DFT results

| Crystal | Symmetry | Theory | Cell volume per atom [Å³ per atom] | expt. |
|---|---|---|---|---|
| NaIr4CdSi4 | P4/mmm | r²SCAN | 16.2 | - |
| LiAgAl2S4 | I-4 | r²SCAN | 20.5 | - |
| Cs3TaS4 | I-43m | r2SCAN+rVV10 | 36.2 | Cs3TaS4 (Pnma): volume = 35.46 Å³/atom (153 K, diffraction) |
| K4CdP2 | R-3m | r2SCAN+rVV10 | 35.4 | - |
| Ra2AgO3 | C2/m | r²SCAN | 19.7 | - |
| CuBe3 | P-4m2 | GGA-PBE | 8.8 | - |
| Ca2Lu2O5 | C2/m | r²SCAN | 14.6 | - |
| YNiBC | P4/nmm | r²SCAN | 12.0 | - |
| CaIr2P2 | P3_221 | r²SCAN | 17.8 | volume = 17.74 Å³/atom (diffraction) |
| CsCd4As3 | R-3m | r²SCAN | 28.3 | CsCd4As3 (P4/mmm): volume = 27.29 Å³/atom (200 K, diffraction) |
| CrCoB8 | P2/m | r²SCAN | 7.3 | - |
| Cu3Ir4O12 | Im-3 | r²SCAN | 10.5 | - |